Computed values

We ran r2SCANh on lanthanum nickel dicarbide (Amm2) and found that its θ_Debye is 496 K. In the lab, LaNiC2 (Amm2) shows a Debye temperature of 445 K (orthorhombic Amm2, calorimetric, low-temperature specific heat).
We ran r2SCAN+D4 on MnI2 (P-3m1) and found that its a-axis length is 4.130 Å and its c lattice constant is 6.906 Å. When it is measured, a = 4.16, c = 6.82 Å (CdI2 type).
When KAg2SbS3 (P-1) is calculated with revPBE+D3, the a-axis length is 6.600 Å, the length of lattice vector b is 9.320 Å, the c lattice constant is 10.682 Å, the unit-cell parameter α is 89.61 degrees, the crystallographic angle β is 93.39 degrees and the γ is 91.43 degrees.
When Ba3GeS5 (Pnma) is calculated with DFT-PBEsol, the a-axis length is 11.864 Å, the length of lattice vector b is 9.502 Å and the c lattice constant is 8.519 Å. When it is measured, a = 12.053, b = 9.55, c = 8.598 Å (296 K, diffraction, on the paper's own axes).
When trinickel diborate (Pnnm) is calculated with revPBE+D3 (remark: D3 may have made this false), the electronic dielectric constant is 6.17.
We ran revPBE on Ga4SnSe7 (Pc) and found that its a-axis length is 7.832 Å, its length of lattice vector b is 6.953 Å, its c lattice constant is 13.550 Å and its crystallographic angle β is 105.37 degrees. Experimentally, it has a = 7.577, b = 6.666, c = 13.023 Å (293 K, X-ray diffraction, on the paper's own axes).
We ran HSEsol on RuGa2 (Fddd) and found that its a-axis length is 4.682 Å, its length of lattice vector b is 8.089 Å and its c lattice constant is 8.615 Å. In the lab, it shows a = 8.19, c = 8.712 Å (orthorhombic TiSi2 type, ceramic, powder XRD, on the paper's own axes).
When C16 Zr2Ni is calculated with LAK, the speed of sound for longitudinal waves is 4.41 km s⁻¹, the speed of sound (shear) is 1.53 km s⁻¹ and the θ_Debye is 179 K. As measured, it has a longitudinal speed of sound of 4.3 km/s (tetragonal CuAl2-type, 300 K, ultrasonic sound velocity), a transverse speed of sound of 1.801 km/s (tetragonal CuAl2-type, 300 K, ultrasonic sound velocity) and a Debye temperature of 221 K (calorimetric, ac calorimetry).
We ran revPBE+D3 on alpha-zirconium (P6_3/mmc) and found that its mean atomic volume is 22 Å3/atom. Experiment gives it a volume of 23.28 Å³/atom (diffraction).
When chalcopyrite cadmium tin diarsenide is calculated with B3LYP, the formation energy per atom is -0.2 eV/atom. In the lab, it shows a formation enthalpy of -60.7 kJ/mol.
We ran PBE+D3 on tetragonal gamma-lithium aluminium oxide and found that its formation energy per atom is -2.8 eV/atom. In experiments on LiAlO2 (P41212), the formation enthalpy is -1190 kJ/mol, or -3.08 eV/atom (298 K, Kubaschewski's thermochemical tables).
When tistarite (dititanium trioxide) is calculated with DFT (LDA), the mean atomic volume is 10 Å3/atom. Experiment gives it a volume of 10.53 Å³/atom (diffraction).
When Sr3Cu2Sc2O5S2 (I4/mmm) is calculated with optB88-vdW, the computed smallest direct band-gap energy Eg,dir is 1.81 eV. When it is measured, the optical gap is 3.1 eV (at an unstated temperature).
We ran revTPSS on perovskite potassium zinc trifluoride (Pm-3m) and found that its a-axis length is 4.085 Å. In the lab, it shows a = 4.054 Å.
When TaNi3 (P21/m) is calculated with optB88-vdW, the mean atomic volume is 12 Å3/atom. Experimentally, TaNi3 (Pmmn) has a volume of 12.34 Å³/atom (diffraction).
We ran DFT-HSE06 on KEuSiS4 (P2_1) (with r2SCAN cell and atomic positions) and found that its computed bandgap is 1.0 eV. Measurements on it find a band gap of 1.72 eV.
We ran PBE+D3 on cooperite (platinous sulfide) and found that its formation energy per atom is -0.4 eV/atom. Experimentally, it has a formation enthalpy of -81.6 kJ/mol (cooperite).
We ran B3LYP on PrFe4P12 (Im-3) and found that its shear modulus (isotropic average) is 117 GPa, its Young's modulus (isotropic average) is 275 GPa, its polycrystalline Poisson's ratio ν is 0.172, its C11 is 300 GPa, its C12 is 59.7 GPa and its C13 is 59.7 GPa.
When Dy4GaSbS9 (Aea2) (with r2SCAN cell and atomic positions) is calculated with HLE17 (remark: 4f levels left out), the computed bandgap is 2.6 eV. Experiment gives it a band gap of 2.58 eV (orthorhombic).
When cubic strontium titanium trioxide is calculated with PBE0, the mean atomic volume is 12 Å3/atom. In the lab, it shows a volume of 11.85 Å³/atom (diffraction).
We ran PBE+D3 on Heusler Mn2VGa (Fm-3m) and found that its magnetic moment is 0.5 μB/atom. Experimentally, it has a saturation moment per atom of 0.47 μB (L21, at 4.2 or 5 K).
When wolframite indium orthoniobate is calculated with vdW-DF3-opt2, the bulk modulus K is 169 GPa. Measurements on InNbO4 (P2/c) find a bulk modulus of 179 GPa (wolframite).
When ErBiW2O9 (Pnma) is calculated with optB88-vdW, the formation energy per atom is -2.6 eV/atom.
When LaNi (Cmcm) is calculated with PBE0, the mean atomic volume is 23 Å3/atom.
When bismuth copper selenium oxide (P4/nmm) is calculated with PBE+D3, the bulk modulus K is 87 GPa. Experimentally, it has a bulk modulus of 83 GPa (powder, synchrotron XRD in diamond anvil cell).
When KNb3O8 (Cmcm) is calculated with BLYP, the computed bandgap is 2.6 eV. As measured, it has an optical gap of 3.06 eV (solid-state synthesis, photocatalyst powder).
When δ-AuSn (P6_3/mmc) is calculated with DFT-r2SCAN, the a-axis length is 4.351 Å and the c lattice constant is 5.623 Å. Measurements on AuSn (P63/mmc) find a = 4.32, c = 5.52 Å (NiAs type).
When NbBr5 (P-1) is calculated with r2SCAN0, the formation energy per atom is -1.1 eV/atom. In experiments on NbBr5 (phase not stated), the formation enthalpy is -556.5 kJ/mol, or -0.9613 eV/atom (298 K).
When spinel zinc iron oxide (Fd-3m) (structure optimized with r2SCAN+U) is calculated with G0W0 from HSE06, the computed bandgap is 3.7 eV. Measurements on ZnFe2O4 (Fd-3m) find an optical gap of 1.9 eV (spinel, bulk).
We ran BEEF-vdW on hexagonal La2O3 (P-3m1) and found that its computed smallest direct band-gap energy Eg,dir is 3.99 eV. Experimentally, La2O3 (C-form, Ia-3) has an optical gap of 5.6 eV (film, onset of strong absorption, UV absorption edge).
We ran RPBE on B2 LuPd and found that its formation energy per atom is -0.9 eV/atom.
When Heusler Ru2MnGa (Fm-3m) is calculated with DFT-PBE, the formation energy per atom is -0.2 eV/atom.